Calculated properties

Calculations on the (0001) face of beta-Si3N4 (7.3 Å thick layer) with HSE06 yield a calculated bandgap energy of 3.26 eV. As measured, bulk Si3N4 (amorphous) has a band gap of 5.0 eV (stoichiometric).
Calculations on a neutral Hf vacancy (6-fold site) in Hf4AlN3 (space group P63/mmc) (48-atom cell) with PBE yield a density of states within about 0.4 eV of the Fermi energy of 0.269 states/eV per atom.
With PBE, we obtain for LiNbO3-type MgSiO3 a mean atomic volume of 8.7 Å³/atom. When MgSiO3 (Pbca) is measured, the volume is 10.43 Å³/atom (diffraction).
With RPBE, we obtain for a slab cut parallel to the (311) plane of Rh (thickness ~11 Å, Ru replacing the outermost Rh atoms) a density of states within about 0.2 eV of the Fermi energy of 1.556 states/eV per atom.
Calculations on a neutral Ga-on-Al antisite (site 1 of 2) in InGa4Al2Sb7 (space group Cm) (42-atom cell, from the pure elements) with SevenNet-l3i5 (machine-learned potential) yield a formation energy of 0.09 eV.
Calculations on a slab cut parallel to the (11-20) plane of CrB2 (thickness ~7 Å, Mo replacing the outermost Cr atoms) with PBEsol yield a net magnetization of 0.06 μB per atom.
Calculations on a neutral lithium interstitial defect (Li_i) in ordered Mg0.25Cd0.25Zn0.5O (space group Pm, #6) (32-atom cell, μ_i = μ_i(pure element)) with MACE-MPA-0 (machine-learned potential) yield a formation energy of -0.50 eV.
With revPBE+D3(BJ), we obtain for the (11-20) face of AuAlTe2 (space group R3m, #160) (4.5 Å thick layer) (remark: doubtful: it includes the strain energy of another functional's geometry) a surface energy of 0.28 J/m^2.
Calculations on the (11-20) face of B4N2AsP (space group R3m, #160) (4.5 Å thick layer) with PBE yield a calculated bandgap energy of 0.00 eV.
With PBE+D3(BJ), we obtain for a sheet of PbGeAs2 (space group Cm) (1 layer) a calculated bandgap energy of 0.67 eV.
Calculations on ordered W0.5Mo0.5S0.5Te1.5 (space group Imm2, #44) with optB88-vdW yield an E_form of -0.31 eV per atom.
Calculations on Sn3PbSeS3 (space group P4/mmm, #123) with r2SCAN yield a density of 5.944 g/cc, an average distance from each atom to its closest neighbor of 2.952 Å, a cell length a of 5.904 Å, a lattice parameter c of 5.918 Å, an average distance between Se and its 6 nearest neighbours of 2.954 Å and an average distance between S and its 6 nearest neighbours of 2.954 Å.
Calculations on a neutral cobalt-on-copper antisite defect (CoCu) in CuCo2S4 (space group I4_1/amd, #141) (calculated in a cell of 28 atoms) with PBE yield a density of states within about 0.4 eV of the Fermi energy of 0.536 states/eV per atom and a spin polarization P close to the Fermi level of -1.92 %.
With r2SCAN, we obtain for the (10-10) face of C14 TaCo2 (space group P6_3/mmc, #194) (4.1 Å thick layer) (remark: doubtful: the average over energy may be far from the value at the Fermi level itself, and can even change the other way) a density of states within about 0.2 eV of the Fermi energy of 1.312 states/eV per atom.
With PBEsol, we obtain for the (010) face of Al3NPAs (space group Imm2, #44) (5.5 Å thick layer) a vacuum work function of 4.75 eV.
With LDA, we obtain for the (111) surface of Na2PtH6 (space group Fm-3m) (12.5 Å film) a surface energy of 0.25 J/m^2.